| Formula | Symmetry | System | Method | Remark | Result | observed |
|---|---|---|---|---|---|---|
| trigonal SnPbMg₂Se₂Te₂ | P3m1, No. 156 | (1,1) superlattice | SG4 | - | computed band gap 0.84 eV | - |
| VMoNi4 | Pmmn | 2 + 2 superlattice | PET-OMat-S (machine-learned potential) | - | compression modulus 212 GPa | - |
| TiSnO4 | P2/c | 1 + 1 superlattice | hybrid DFT (HSE06) | - | lowest photon energy hν with α ≥ 10 μm⁻¹ 4.780 eV; optical reflectance for 589 nm light 14.10 %; refractive index at 589 nm 2.202; k (589 nm) 0.000; refractive index at 193 nm 2.195; k (193 nm) 1.049 | - |
| CoCu2 | Cmcm | - | HISS | - | computed band gap 0.00 eV | - |
| HfInN2 | P4/mmm | 3 + 3 superlattice | DFT-PBEsol | - | cell volume per atom 12.1 Å³ per atom | - |
| tetragonal CaCdO₂ | P4/nmm, No. 129 | (2,2) superlattice | DFT (LDA) | - | computed band gap 1.02 eV | Cd0.5Ca0.5O (alloy, Fm-3m): optical gap = 2.83 eV |
| Zr2FeZn | P4/mmm | - | DFT-PBEsol | - | net magnetization 0.10 Bohr magnetons per atom | - |
| rhombohedral ordered Cs₀.₅Rb₀.₅BrCl₂ | R3̄m, No. 166 | (1,1) superlattice | DFT-PBEsol | - | E_f -1.19 eV per atom | - |
| rhombohedral FeCoNi₃ | R3m, No. 160 | - | DFT-PBEsol | - | a-axis lattice constant 2.454 angstrom; lattice parameter c 30.25 angstrom; mass per unit volume 9.184 g/cm³; average nearest-neighbor distance ⟨dNN⟩ 2.448 angstrom; average nearest-neighbor distance around Ni (CN = 12) 2.460 angstrom | - |
| tetragonal Nb₂Ru₄TiAl | P4/mmm, No. 123 | (1,1) superlattice | DFT-PBEsol | doubtful: the average over energy may be far from the value at the Fermi level itself, and can even change the other way | density of states within about 0.4 eV of the Fermi energy 0.669 states/eV per atom | - |
| tetragonal ordered Zr₀.₅Ti₀.₅Al₃ | P4/nmm, No. 129 | (2,2) superlattice | WC | doubtful: it includes the strain energy of another functional's geometry | E_f -0.45 eV per atom | - |
| NaCl-type indium arsenide | - | - | WC | - | density of states within about 0.4 eV of the Fermi energy 0.536 states/eV per atom | - |
| tetragonal molybdenum monoboride | - | - | DFT-PBEsol | - | density of states within about 0.4 eV of the Fermi energy 0.350 states/eV per atom | - |
| chalcopyrite MgSiSb₂ | - | - | RS-DDH | - | computed band gap 1.40 eV | - |
| HfTiFe3As2 | R3m | 1 + 1 superlattice | RPA@r²SCAN | - | E_f -0.46 eV per atom | - |
| tetragonal BaPdRuGe₂ | I4̄m2, No. 119 | - | rSCAN | - | cell volume per atom 21.7 Å³ per atom | - |